compound	symmetry	case	functional	band gap by PBE0 with 27% exact exchange [eV]	lab value
MgZn2O3	R3m	share: 27	PBE0 with 27% exact exchange	3.96	MgZn2O3 (alloy, P63mc): band gap 3.99 eV (film, optical transmission)